When ScO$_2$ (P-1) (uniaxial [001] strain of +3%) is calculated with MACE-MPA-0 (machine-learned potential), the lowest zone-center optical phonon frequency (negative if imaginary) is 65.30 cm⁻¹.
When Al3BN2P2 (P-4m2) is calculated with PBEsol+D3(BJ) (remark: doubtful: the gap is so narrow that the bands may be inverted), the harmonic average of the effective mass of holes over crystal directions is 0.426 m_0.
We ran r²SCAN+D3(BJ)-ATM on CaCu4P2 (R-3m) (+1% biaxial strain in the (0001) plane) and found that its atomic volume is 14.7 Å³ per atom.
We ran r²SCAN+rVV10 on BaGa$_2$H$_6$ (R3m) (remark: doubtful) and found that its harmonic average of the effective mass of holes over crystal directions is 1.116 m_0.
We ran vdW-DF3-opt1 on Cs$_4$Au$_4$Se$_2$TeS (Imm2) and found that its theoretical band gap is 1.64 eV.
When Ca$_2$Rh$_2$Ag (Immm) is calculated with DFT-HSE06, the lowest zone-center optical phonon frequency (negative if imaginary) is 72.26 cm⁻¹.
When Zn$_3$HgS$_4$ (P-43m) is calculated with DFT-HSE06 (remark: doubtful: it includes the strain energy of another functional's geometry), the E$_{mix}$ (ref. ZnS and HgS, both F-43m) is 15.61 meV/atom.
When Sc$_3$As$_2$Bi (P-3m1) is calculated with MACE-MPA-0 (machine-learned potential), the elastic stiffness constant C$_{44}$ is 53.70 GPa, the isotropic Poisson ratio (VRH) is 0.266, the longitudinal sound velocity v$_l$ (polycrystalline) is 4.672 km/s, the S-wave velocity of the polycrystalline material is 2.637 km/s and the Debye temperature from elastic constants is 308.8 K.
When Sr$_2$Ca$_2$Mg$_2$P$_2$BiSb (Cm) is calculated with DFT-HSE06, the theoretical band gap is 1.32 eV.
We ran PET-OMat-S (machine-learned potential) on TlHBr (Immm) and found that its atomic volume is 36.0 Å³ per atom.
We ran DFT-r2SCAN on CoPdSi4 (R-3m) and found that its electron-phonon resistivity at 300 K is 12.3 uOhm cm.
When gamma-Si3N4 (Fd-3m) (+5.4% shear strain between [001] and [110]) is calculated with HISS, the theoretical band gap is 4.82 eV. As measured, unstrained Si3N4 (cubic spinel, Fd-3m) has a band gap of 4.8 eV (powder, soft X-ray absorption and emission spectroscopy).
We ran DFT-PBEsol on Co$_4$Rh (I4/m) ((001) biaxial strain, ε = +2%) and found that its atomic volume is 11.4 Å³ per atom.
We ran B1WC on Cd3Zn3SeTe5 (P3m1) (at 1.5 GPa) and found that its atomic volume is 29.0 Å³ per atom.
When SnPtS$_2$Se$_2$ (P-3m1) ((0001) biaxial strain, ε = +2%) is calculated with rev-vdW-DF2 (remark: doubtful: it relaxed to a cell whose proportions differ from the given one's by over 8%), the atomic volume is 22.5 Å³ per atom.
We ran DFT (LDA) on Ca$_3$Se$_2$Te (P-3m1) and found that its incompressibility is 53 GPa.